First-principles data

We ran r²SCAN on Ta2Ti3Pt3 (Cmmm) and found that its cell volume per atom is 16 A^3/atom.
We ran PET-OMAD-S (machine-learned potential) on Au$_{2}$C$_{3}$S$_{3}$ (P$\bar{1}$, no. 2) and found that its cell volume per atom is 18 A^3/atom.
We ran r²SCAN on La3PdPtGe2 (C2/c) and found that its cell volume per atom is 25 A^3/atom.
We ran GGA-PBEsol on cubic Laves phase Co$_{2}$Nb and found that its cell volume per atom is 12 A^3/atom. Experiment gives it a volume of 12.95 Å³/atom (diffraction).
We ran SG4 on SrBaSO (I$\bar{4}$m2, no. 119) and found that its cell volume per atom is 24 A^3/atom.
We ran r²SCAN on PbSnFeLiO$_{6}$ (R3, no. 146) (remark: doubtful: the run may have ended in a false, metastable or unconverged electronic or spin state) and found that its cell volume per atom is 12 A^3/atom.
When Nb$_{2}$HfC$_{3}$ (P$\bar{3}$m1, no. 164) is calculated with r2SCAN+SOC, the cell volume per atom is 12 A^3/atom.
We ran r²SCAN on ordered Cd$_{0.2}$Hg$_{0.8}$S$_{0.4}$Se$_{0.6}$ (Cm, no. 8) and found that its cell volume per atom is 28 A^3/atom.
We ran HSE on Cu$_{3}$SrBa$_{2}$As$_{3}$ (R32, no. 155) and found that its cell volume per atom is 24 A^3/atom.
We ran PET-OMAD-S (machine-learned potential) on BaHOCl (Pnma) (remark: doubtful: this method may have relaxed the cell to another structure than the given one) and found that its cell volume per atom is 17 A^3/atom.
We ran GGA-PBEsol on SrMg2Pt (Cmcm) and found that its cell volume per atom is 24 A^3/atom.
We ran r²SCAN on Hf$_{3}$Sb (I$\bar{4}$, no. 82) and found that its cell volume per atom is 22 A^3/atom.
We ran r2SCAN+SOC on Hf2WAl2Ga (C2/m) and found that its cell volume per atom is 17 A^3/atom.
When CdCl2-type CdBr2 (R-3m) is calculated with r2SCAN+D3(BJ), the cell volume per atom is 29 A^3/atom.
We ran r²SCAN on V$_{3}$SbRh$_{12}$ (Im$\bar{3}$m, no. 229) and found that its cell volume per atom is 14 A^3/atom.
We ran MACE-MPA-0 (machine-learned potential) on Nb4VC5 (C2/m) and found that its cell volume per atom is 11 A^3/atom.
We ran PET-OMat-S (machine-learned potential) on AlCu$_{6}$ (R$\bar{3}$m, no. 166) and found that its cell volume per atom is 12 A^3/atom.
We ran r²SCAN on Cu$_{4}$Pd$_{5}$W (P4/mmm, no. 123) and found that its cell volume per atom is 14 A^3/atom.
When Ni$_{2}$Zr$_{5}$ (C2/c, no. 15) is calculated with SevenNet-0 (machine-learned potential), the cell volume per atom is 20 A^3/atom.
We ran GGA-PBEsol on Sc6MnZnN2 (R32) and found that its cell volume per atom is 16 A^3/atom.
When ordered Cd$_{0.6}$Hg$_{0.4}$S$_{0.6}$Se$_{0.4}$ (C2, no. 5) is calculated with HSE, the cell volume per atom is 27 A^3/atom.
We ran MACE-MPA-0 (machine-learned potential) on InSbNb$_{2}$O$_{8}$ (C2, no. 5) and found that its cell volume per atom is 13 A^3/atom.
When CsRbLi2Cd2Te4 (C222) is calculated with PBEsol+D3, the cell volume per atom is 31 A^3/atom.
We ran r2SCAN+rVV10 on AlNi$_{4}$Zr$_{2}$Sb (C2/m, no. 12) and found that its cell volume per atom is 15 A^3/atom.